half-Heusler TiCoSn: theory against experiment

Volume. Experiment gives 18.08 Å³/atom (diffraction) and 17.97 Å³/atom (diffraction). Calculations give 18.02 Å³/atom with hybrid DFT (HSE06), 18.31 Å³/atom with BLYP, 17.25 Å³/atom with MACE-MPA-0 (a learned potential that was trained on PBE), at its own relaxed structure and not DFT's, 17.58 Å³/atom with DFT (PBE), 18.72 Å³/atom with LAK, 17.41 Å³/atom with DFT (r2SCAN), 17.43 Å³/atom with optB88-vdW, 17.95 Å³/atom with PBE0, 17.14 Å³/atom with vdW-DF3-opt2, 18.25 Å³/atom with B3LYP, 16.87 Å³/atom with DFT (PBEsol), 17.15 Å³/atom with optB86b-vdW, 18.14 Å³/atom with r2SCAN0 and 16.37 Å³/atom with DFT (LDA).

Lattice constant a. In the lab it is 6.009 Å (diffraction). Calculations give 5.953 Å with DFT (PBE), 5.989 Å with revPBE, 5.911 Å with rev-vdW-DF2, 5.916 Å with r2SCAN+D4, 5.933 Å with DFT (r2SCAN), 5.868 Å with AM05, 5.872 Å with DFT (PBEsol), 5.904 Å with optB86b-vdW, 5.936 Å with optB88-vdW, 6.002 Å with hybrid DFT (HSE06), 5.912 Å with r2SCAN+rVV10, 5.813 Å with DFT (LDA), 6.087 Å with vdW-DF2 and 5.995 Å with PBE0.

Net moment. Measurements give 0.119 μB (saturation moment per atom, C1_b half-Heusler). Calculations give 0.333 μB/atom with PBE0, 0.293 μB/atom with RPBE, 0 μB/atom with vdW-DF3-opt2, 0.28 μB/atom with vdW-DF2, 0.007 μB/atom with LAK, 0.303 μB/atom with B3LYP, 0.26 μB/atom with optB88-vdW, 0 μB/atom with DFT (PBEsol), 0 μB/atom with AM05, 0 μB/atom with DFT (LDA), 0.257 μB/atom with PBE+D3, 0.27 μB/atom with DFT (PBE), 0 μB/atom with DFT (r2SCAN) and 0.313 μB/atom with hybrid DFT (HSE06).